First-principles data

Crystal & Space group & Case & Theory & Result & measured \\
\hline
wurtzite gallium phosphide & - & +1.5% biaxial strain parallel to (0001) & r2SCAN meta-GGA & volume 21 Å³ per atom & unstrained GaP (F-43m): volume 20.24 Å³/atom (diffraction) \\
hexagonal chromium disilicide & - & uniaxial strain ∥ [0001]: +2.4% & DFT (PBEsol) & volume 12 Å³ per atom & unstrained CrSi2 (P6422): volume 12.02 Å³/atom (diffraction) \\
InLu₂Ni₂ & P4/mbm & - & DFT (PBE) & volume 19 Å³ per atom & - \\
In4P3As & Amm2 & - & DFT (PBE) & lattice constant a 4.255 Å; unit-cell edge length b 8.508 Å; cell length c 12.02 Å; density 4.785 g/cm³; avg. NN distance r_NN 2.592 Å; min. In–1NN distance 2.577 Å & - \\
CoNi₂PtSi₄ & Pm & - & r2SCAN meta-GGA & mean density of states in a window of roughly ±0.2 eV centred on E_F 0.278 states/eV per atom & - \\
Cu2InAlO4 & C2/m & +1% uniaxial strain along [100], other dimensions held & r²SCAN+D3(BJ) & theoretical E_g (direct) 1.462 eV & - \\
GeN₄SiSn & Pm & ε_biax = -3.6% in the (100) plane, all other strains zero & DFT (PBEsol) & m_e* 0.34 mₑ & - \\
AlAs₂Ga & P-4m2 & keeping the AlGaP₂ lattice & DFT-LDA & directional harmonic mean hole mass ⟨1/m_h*⟩⁻¹ 0.201 mₑ & - \\